DFT results

formula  symmetry  system  experimental value  theory  remark  highest optical phonon frequency at Γ [cm^-1]
Ge3Si  C2/m  +2% strain applied along the [001] axis  -  GFN1-xTB (tight binding)  without LO-TO splitting  413
PdNi3  Fm-3m  under 8 GPa  -  MACE-MPA-0 (machine-learned potential)  without LO-TO splitting  244
calcium zirconate  P3m1  biaxially strained by -1% in the (0001) plane  -  rigid-ion Morse (force field)  without LO-TO splitting  795
trigonal tellurium  -  -  highest zone-centre phonon = 142 cm⁻¹ (Raman)  PBE+D3+SOC  without LO-TO splitting  129
magnesium sulfide  P6_3mc  biaxially strained by -1% in the (0001) plane  unstrained MgS (Fm-3m): highest zone-centre phonon = 240 cm⁻¹ (infrared spectroscopy)  PBEsol  without LO-TO splitting  421
RuCuAl4  P4/nmm  +1% biaxial strain in the (001) plane  -  PET-OMat-S (machine-learned potential)  without LO-TO splitting  314
GeSi3  P2/m  biaxially strained by -0.8% in the (100) plane  Si0.75Ge0.25 (diamond-type random alloy, Fd-3m): highest zone-centre phonon = 502 cm⁻¹ (film, 300 K, Raman scattering)  r2SCAN  without LO-TO splitting  510
ZrHf2SSe5  P3m1  biaxially strained by -1.6% in the (0001) plane  -  MACE-MPA-0+D3(BJ) (machine-learned potential)  without LO-TO splitting  314
InGa4As2Sb3  I-4m2  -  -  PET-OMAD-S+D3(BJ) (machine-learned potential)  without LO-TO splitting  249
Zn3Mn  Pm-3m  -  -  r2SCAN  not the ground state; doubtful; without LO-TO splitting  228
Cs2ClBr  P4/mmm  biaxially strained by +1.2% in the (001) plane  -  LDA  without LO-TO splitting  134
Al2PSb  R3m  at 6 GPa  -  r2SCAN  without LO-TO splitting  458
LiKSe  P4/nmm  +1.6% strain applied along the [100] axis  -  r2SCAN+D3(BJ)  without LO-TO splitting  378
Al2Mg3N4  C2/c  biaxially strained by -2.25% in the (010) plane  -  PBEsol  without LO-TO splitting  811
half-Heusler MgNiBi  F-43m  at 1 GPa  -  PBE  without LO-TO splitting  221
Mo3W5  P2  -  -  SevenNet-0 (machine-learned potential)  without LO-TO splitting  162
Ni2YB2Ge  I4/mmm  -  -  PET-OMat-S (machine-learned potential)  without LO-TO splitting  522
Li8GeO6  R-3  -  -  SevenNet-0+D3(BJ) (machine-learned potential)  without LO-TO splitting  667
La2CoIn8  P4/mmm  -  -  PET-OMat-S (machine-learned potential)  without LO-TO splitting  167
AlGaIn2O6  Cm  -  -  SevenNet-0 (machine-learned potential)  without LO-TO splitting  689
Sc3C2F  P-3m1  -  -  PBEsol  without LO-TO splitting  641
scandium aluminate  R3m  -  -  PBE  without LO-TO splitting  652
antimony telluride  R-3m  +0.75% strain applied along the [11-20] axis  unstrained Sb2Te3 (rhombohedral, R-3m): highest zone-centre phonon = 165 cm⁻¹ (Raman spectroscopy)  LDA  without LO-TO splitting  166
PdK2C2  P-3m1  +2.4% strain applied along the [0001] axis  unstrained PdK2C2 (P-3m1): highest zone-centre phonon = 1850 cm⁻¹ (powder, Raman)  LDA  without LO-TO splitting  1803